Calculated properties

compound & space group & case & theory & remark & result & experimental value \\
\hline
rock-salt KCl & Fm-3m & - & optB88-vdW & - & bulk modulus 20 GPa & bulk modulus = 17.4 GPa (rocksalt, 293 K) \\
L12 YPt₃ & - & - & revTPSS & - & formation energy -1.0 eV per atom & formation enthalpy = -347.6 kJ/mol (direct synthesis calorimetry) \\
Dy-211 (BaDy₂CuO₅) & - & - & PBE0 & 4f levels left out & calculated least direct gap 4.55 eV & - \\
A15 Ti3Ir & Pm-3n & - & r2SCAN+D3 & - & lattice constant a 4.972 Å & a = 5.002 Å (diffraction) \\
carlinite (thallium(I) sulfide) & - & - & r2SCAN+rVV10 & - & lattice constant a 12.185 Å; lattice constant c 18.175 Å & a = 12.12, c = 18.175 Å (carlinite) \\
rhombohedral cobalt titanate & #148 & - & HSE06+D3 & D3 may have made this false; the highest of several in any direction & LO phonon at Γ 790 cm⁻¹ & - \\
orthorhombic lead tetraborate & #31 & - & PET-MAD (a learned potential that was trained on r2SCAN), at its own relaxed structure and not DFT's & - & volume 9 Å³ per atom & volume = 8.58 Å³/atom (293 K, diffraction) \\
monoclinic lead sesquioxide & #14 & on the r2SCAN structure & r2SCANh & - & calculated band gap 2.0 eV & - \\
chromium aluminum carbide MAX phase & #194 & - & optB86b-vdW & - & lattice constant a 2.834 Å; lattice constant c 12.652 Å & a = 2.86, c = 12.8 Å \\
wurtzite-stannite Cu2CdGeS4 & Pmn21 & - & r2SCANh & - & formation energy -0.6 eV per atom & - \\
cubic magnesium germanide & - & - & r2SCAN meta-GGA & - & elastic constant C44 49.3 GPa; elastic constant C66 49.3 GPa & C44 = 47 GPa (single crystal, 298 K, adiabatic) \\
vacancy-ordered double perovskite Cs2SnBr6 & Fm-3m & - & GGA-PBEsol & - & calculated band gap 1.3 eV & - \\
Sm-211 (BaSm₂CuO₅) & - & - & GGA-PBEsol & - & volume 14 Å³ per atom & volume = 14.42 Å³/atom (diffraction) \\
TaCl5 & C2/m & - & revPBE+D3 & - & volume 26 Å³ per atom & volume = 26.38 Å³/atom (193 K, diffraction) \\
InNbO4 & P2/c & - & PBE+D3 & - & bulk modulus 167 GPa & bulk modulus = 179 GPa (wolframite) \\
rhombohedral thallium(I) oxide & #166 & - & BEEF-vdW & - & volume 26 Å³ per atom & volume = 22.51 Å³/atom (diffraction) \\
orthorhombic lithium metagermanate & #36 & - & r2SCAN meta-GGA & - & elastic constant C44 55.4 GPa; elastic constant C66 38.0 GPa & - \\
orthorhombic CsYCdSe₃ & #63 & - & LAK & - & calculated least direct gap 2.90 eV & optical gap = 2.54 eV (for light along the 11.1 Å axis, at an unstated temperature, by optical absorption, on a single crystal) \\
rhombohedral LiCa₃OsO₆ & #167 & - & vdW-DF2 & - & lattice constant a 9.496 Å; lattice constant c 10.969 Å & a = 9.274, c = 10.78 Å (290 K, diffraction) \\
cubic perovskite cesium calcium chloride & #221 & - & r2SCAN meta-GGA & - & lattice constant a 5.416 Å & a = 5.396 Å (perovskite) \\
orthorhombic Cs₂Sb & #62 & - & GGA-PBE & it relaxed far from the starting structure & lattice constant a 16.711 Å; lattice constant b 6.604 Å; lattice constant c 11.155 Å & a = 15.985, b = 6.319, c = 10.995 Å (diffraction, on the paper's own axes) \\
CdI2-type manganese(II) iodide & - & - & r2SCAN meta-GGA & - & lattice constant a 4.154 Å; lattice constant c 7.133 Å & a = 4.16, c = 6.82 Å (CdI2 type) \\
CaAlSiN3 & Cc & - & GGA-PBE & - & volume 12 Å³ per atom & - \\
tetragonal BaNd₂ZnO₅ & #140 & - & r2SCANh & - & static dielectric constant 23 & static permittivity = 22.6 (ceramic, at 8.9 GHz) \\
β-brass (CuZn) & Pm-3m & - & LAK & - & elastic constant C33 136 GPa; elastic constant C44 94.2 GPa; elastic constant C66 94.2 GPa & C44 = 82.4 GPa (single crystal) \\
β-sodium ferrite & - & - & revPBE+D3 & - & lattice constant a 5.667 Å; lattice constant b 7.083 Å; lattice constant c 5.419 Å & a = 5.672, b = 7.136, c = 5.377 Å (diffraction, on the paper's own axes) \\
zinc-blende BP & F-43m & - & GGA-PBE & - & longitudinal speed of sound 11.3 km/s; transverse speed of sound 7.41 km/s; Debye temperature 1059 K & Debye temperature = 985 K \\
monoclinic thallium gallium diselenide & - & on the r2SCAN+rVV10 structure & B3LYP & it relaxed far from the starting structure & calculated band gap 2.3 eV & band gap = 1.95 eV (monoclinic, indirect) \\
monoclinic cadmium metasilicate & #14 & - & PET-OMat (a learned potential that was trained on PBE), at its own relaxed structure and not DFT's & - & volume 13 Å³ per atom & volume = 12.62 Å³/atom (293 K, diffraction) \\
Ti2CS & P63/mmc & - & BEEF-vdW & - & lattice constant a 3.208 Å; lattice constant c 11.258 Å & a = 3.205, c = 11.19 Å (300 K, powder XRD) \\
cubic Ru₃Sn₇ & #229 & - & r2SCAN+D4 & - & volume 21 Å³ per atom & volume = 20.46 Å³/atom (293 K, diffraction) \\
monoclinic KEuPSe₄ & #11 & - & AM05 & - & magnetic moment 1.0 μB per atom & - \\